Computed values

| compound | space group | case | theory | remark | result | experiment |
|---|---|---|---|---|---|---|
| AgPN2 | I-42d | - | GAM | - | calculated band gap E_g 2.1 eV | - |
| SrMgTi2N4 | P4mm | - | PBEsol | - | mean atomic volume 13 A^3/atom | - |
| AgYSSe | R3m | - | TASK | - | electron effective mass 0.89 m_e | - |
| lithium rhodium selenide LiRhSe2 | P-3m1 | - | PBEsol | - | lowest zone-centre optic mode frequency (negative when imaginary) 182.2 cm^-1 | - |
| Sr-Cu-Pb compound SrCuPb | I4_1md | - | PET-MAD-S 1.6 (machine-learned potential) | - | formation energy from the elements -0.4 eV per atom | - |
| W4MoAl | P4/mmm | - | HISS | without LO-TO splitting | highest optical phonon frequency at Γ 366 cm^-1 | - |
| palladium nickel germanide PdNiGe | P4/nmm | +1.5% biaxial strain in the (110) plane | HSE12s | - | calculated band gap E_g 0.0 eV | - |
| cesium rubidium gold phosphide CsRb2Au3P2 | R-3m | - | PBEsol | doubtful | electron effective mass 0.31 m_e | - |
| niobium | Fddd | at 6 GPa | r2SCAN | - | mean atomic volume 18 A^3/atom | Nb (Im-3m) at ambient pressure: volume = 18.56 Å³/atom (diffraction) |
| TiP2O6F2 | P-3m1 | -0.75% biaxial strain in the (0001) plane | SevenNet-l3i5+D3(BJ) (machine-learned potential) | without LO-TO splitting | highest optical phonon frequency at Γ 1136 cm^-1 | - |
| Ba-Pd-Zn-In compound BaPdZn2In | Imm2 | at 2 GPa | r2SCAN | - | electronic density of states near the Fermi level (within about 0.2 eV) 0.496 states/eV per atom | - |
| tantalum molybdenum arsenide Ta3MoAs4 | C2 | - | r2SCAN | - | average nearest-neighbor distance at the 6-coordinate Mo site 2.594 Å | - |
| CaAl2Ga4 | I4/mmm | - | r2SCAN | - | ρ 4.743 g/cm3; average nearest-neighbour interatomic distance 2.749 Å; a-axis length 7.165 Å; c-axis lattice parameter 5.086 Å; average nearest-neighbor distance at the 10-coordinate Al site 2.824 Å | - |
| Zr-Ag-Cu compound Zr3Ag3Cu2 | P-62m | - | r2SCAN | without LO-TO splitting | highest optical phonon frequency at Γ 202 cm^-1 | - |
| chalcopyrite magnesium germanium arsenide | - | - | MACE-MPA-0 (machine-learned potential) | - | formation energy from the elements -0.3 eV per atom | - |
| La-Mn-Fe-Sn compound LaMnFeSn2 | I-4m2 | - | HSE03 | not the ground state | electronic density of states near the Fermi level (within about 0.2 eV) 0.350 states/eV per atom; spin polarization near the Fermi level -45.91 %; highest spin magnetic moment among all atomic sites 4.305 μB | - |